{"compound": "rhombohedral scandium indium aluminum nitride (Sc3In2Al3N8)", "space_group": "R3m, #160", "system": "Cd incorporated on the In sublattice (site 2 of 2), 25% Cd doping", "method": "DFT-PBEsol", "remark": "doubtful", "computed widest gap near the Fermi level [eV]": 0.254}
{"compound": "Ra2ZnTeO6", "space_group": "Fm-3m", "system": "Sb substituting for Zn, 1 in 4", "method": "DFT-r2SCAN", "computed widest gap near the Fermi level [eV]": 1.342, "computed gap between filled and empty levels [eV]": 0.000}
{"compound": "tetragonal cesium cadmium hydride (Cs3CdH5)", "space_group": "I4/mcm, #140", "system": "Al incorporated on the Cd sublattice, substitution level 1/4", "method": "DFT-PBEsol", "computed widest gap near the Fermi level [eV]": 2.141, "computed gap between filled and empty levels [eV]": 0.000}
{"compound": "triclinic indium gallium aluminum arsenide (In3Ga2AlAs6)", "space_group": "P1, #1", "system": "Si incorporated on the As sublattice (site 1 of 3), substitution level 1/18", "method": "DFT-HSE06", "computed widest gap near the Fermi level [eV]": 0.788, "computed gap between filled and empty levels [eV]": 0.000}
{"compound": "orthorhombic KH2CoPO5", "space_group": "Pmn21, #31", "method": "rMS-RPBEl", "remark": "doubtful: the run may have ended in a false, metastable or unconverged electronic or spin state", "computed widest gap near the Fermi level [eV]": 1.140, "computed gap between filled and empty levels [eV]": 1.123}
{"compound": "Mg4Pb4S7Se", "space_group": "C2/m", "system": "Be substituting for Mg (next to 5 S and 1 Se), 1 in 8", "method": "Hartree-Fock", "computed widest gap near the Fermi level [eV]": 5.791, "computed gap between filled and empty levels [eV]": 5.791}
{"compound": "trigonal Al3PAsSb", "space_group": "P3m1, #156", "system": "S incorporated on the As sublattice (site 1 of 2), substitution level 1/8", "method": "DFT-HSE06", "remark": "doubtful", "computed widest gap near the Fermi level [eV]": 0.573}
{"compound": "Sc3VO6", "space_group": "R-3", "system": "Ti substituting for V (site 2 of 2), 1 in 4", "method": "DFT-HSE06", "computed widest gap near the Fermi level [eV]": 1.951, "computed gap between filled and empty levels [eV]": 1.171, "net spin moment of the cell [μB]": 7, "largest spin moment on one atom [μB]": 2.565}
{"compound": "Ca4MgTe5", "space_group": "R-3m", "system": "neutral Ca vacancy (site 2 of 2), 30-atom cell", "method": "TM", "computed widest gap near the Fermi level [eV]": 1.582, "computed gap between filled and empty levels [eV]": 0.000}
{"compound": "ferroelectric RbH2PO4", "space_group": "Fdd2, #43", "method": "DFT-HSE06", "computed widest gap near the Fermi level [eV]": 7.158, "computed gap between filled and empty levels [eV]": 7.158}
{"compound": "thortveitite-type In2Ge2O7", "space_group": "C2/m", "system": "Si substituting for Ge, 16.7% Si", "method": "GW (G0W0 from PBEsol)", "computed widest gap near the Fermi level [eV]": 3.949, "computed gap between filled and empty levels [eV]": 3.949, "experiment": "undoped In2Ge2O7 (C2/m): band gap 4.43 eV"}
{"compound": "RbB2NbO6", "space_group": "Pmn21", "system": "Mo substituting for Nb, 1 in 4", "method": "MS0", "computed widest gap near the Fermi level [eV]": 2.087, "computed gap between filled and empty levels [eV]": 1.213}
{"compound": "tetragonal cadmium indium oxide (CdIn2O4)", "space_group": "I41/amd, #141", "method": "DFT-PBEsol", "computed widest gap near the Fermi level [eV]": 0.946, "computed gap between filled and empty levels [eV]": 0.946}
{"compound": "orthorhombic CsPO3", "space_group": "Pnma, #62", "method": "r²SCAN+D3(BJ)", "computed widest gap near the Fermi level [eV]": 5.706, "computed gap between filled and empty levels [eV]": 5.706}
{"compound": "YTiSi2O7", "space_group": "C2", "system": "neutral Si vacancy, 33-atom cell", "method": "DFT-r2SCAN", "computed widest gap near the Fermi level [eV]": 3.029, "computed gap between filled and empty levels [eV]": 0.719}
{"compound": "Ga2AlN3", "space_group": "Cc", "method": "DFT-HSE06", "computed widest gap near the Fermi level [eV]": 4.001, "computed gap between filled and empty levels [eV]": 4.001, "experiment": "Ga2AlN3 (alloy, P63mc): band gap 4.09 eV (film, photoluminescence peak)"}
{"compound": "InAl4As2Sb3", "space_group": "Cm", "system": "neutral In-on-As antisite (site 2 of 2), 30-atom cell", "method": "DFT-PBEsol", "computed widest gap near the Fermi level [eV]": 0.595, "computed gap between filled and empty levels [eV]": 0.000}
{"compound": "triclinic Pb7S2Se3Te2", "space_group": "P-1, #2", "method": "DFT-r2SCAN", "computed widest gap near the Fermi level [eV]": 0.763, "computed gap between filled and empty levels [eV]": 0.763}
{"compound": "rhombohedral Cs3MoO3F3", "space_group": "R3, #146", "system": "Ta incorporated on the Mo sublattice, substitution level 1/4", "method": "HISS", "computed widest gap near the Fermi level [eV]": 3.723, "computed gap between filled and empty levels [eV]": 1.956, "net spin moment of the cell [μB]": 1, "largest spin moment on one atom [μB]": 0.365}
{"compound": "Ga4AlP3As2", "space_group": "Cm", "system": "Te substituting for As (next to 4 Ga), 1 in 6", "method": "vdW-DF-C09", "computed widest gap near the Fermi level [eV]": 1.395, "computed gap between filled and empty levels [eV]": 0.000}
{"compound": "monoclinic FeB2O4", "space_group": "C2/c, #15", "system": "neutral B on the Fe site, 28-site supercell", "method": "DFT-HSE06", "remark": "not the ground state", "computed widest gap near the Fermi level [eV]": 2.740, "computed gap between filled and empty levels [eV]": 2.740, "net spin moment of the cell [μB]": 11, "largest spin moment on one atom [μB]": 3.596}
{"compound": "chalcopyrite CuGaSe2", "space_group": "I-42d, #122", "method": "r²SCAN+SOC", "computed widest gap near the Fermi level [eV]": 0.536, "computed gap between filled and empty levels [eV]": 0.536, "experiment": "band gap 1.6 eV"}
{"compound": "trigonal Zr2Sn3S5Se5", "space_group": "P3m1, #156", "method": "HSE06+D3(BJ)", "computed widest gap near the Fermi level [eV]": 1.102, "computed gap between filled and empty levels [eV]": 1.102}
{"compound": "6H-SiC", "method": "DFT-HSE06", "computed widest gap near the Fermi level [eV]": 3.004, "computed gap between filled and empty levels [eV]": 3.004, "experiment": "band gap 3.02 eV (6H)"}
{"compound": "ZrSe2", "space_group": "P63/mmc", "system": "I substituting for Se (site 2 of 2), 1 in 24", "method": "HSE06+D3(BJ)", "computed widest gap near the Fermi level [eV]": 0.558, "computed gap between filled and empty levels [eV]": 0.000, "experiment": "undoped ZrSe2 (1T, P-3m1): band gap 1.2 eV"}
{"compound": "triclinic BaPdI4O12", "space_group": "P1, #1", "system": "F incorporated on the O sublattice (site 4 of 12), 4.17% F doping", "method": "HSEsol", "computed widest gap near the Fermi level [eV]": 1.669, "computed gap between filled and empty levels [eV]": 1.669, "net spin moment of the cell [μB]": 1, "largest spin moment on one atom [μB]": 0.464, "experiment": "undoped BaPdI4O12 (P1): band gap 1.97 eV (UV-vis diffuse reflectance)"}
{"compound": "skippenite (Bi2Se2Te)", "space_group": "R-3m", "method": "DFT-HSE06", "computed widest gap near the Fermi level [eV]": 1.273, "computed gap between filled and empty levels [eV]": 1.273, "experiment": "Bi2Se2Te (alloy, R-3m): band gap 0.25 eV (ARPES at 10-80 K)"}
{"compound": "monoclinic Mg4Cd4Se5Te3", "space_group": "Pm, #6", "system": "Na incorporated on the Mg sublattice (site 2 of 4), substitution level 1/8", "method": "DFT-PBEsol", "computed widest gap near the Fermi level [eV]": 1.021, "computed gap between filled and empty levels [eV]": 0.000}
{"compound": "spinel Ni2GeO4", "system": "Cl incorporated on the O sublattice, substitution level 1/32", "method": "DFT-HSE06", "computed widest gap near the Fermi level [eV]": 1.305, "computed gap between filled and empty levels [eV]": 1.020, "net spin moment of the cell [μB]": 31, "largest spin moment on one atom [μB]": 1.741}
{"compound": "CaInVF6", "space_group": "P312", "system": "neutral Cu interstitial, 27-atom cell", "method": "HLE17", "remark": "doubtful", "computed widest gap near the Fermi level [eV]": 2.069}
{"compound": "tetragonal KFeFCl2", "space_group": "P4/mmm, #123", "system": "O incorporated on the F sublattice, substitution level 1/6", "method": "DFT-HSE06", "remark": "doubtful", "computed widest gap near the Fermi level [eV]": 1.361}
{"compound": "trigonal scandium gallium aluminum nitride (Sc3GaAl2N6)", "space_group": "P-3m1, #164", "system": "neutral Sc vacancy defect (site 2 of 2), 48-site supercell", "method": "DFT-PBEsol", "remark": "doubtful: the moment doesn't fit the electron count, so bands are partly filled on this k-mesh", "computed widest gap near the Fermi level [eV]": 1.002, "computed gap between filled and empty levels [eV]": 0.000}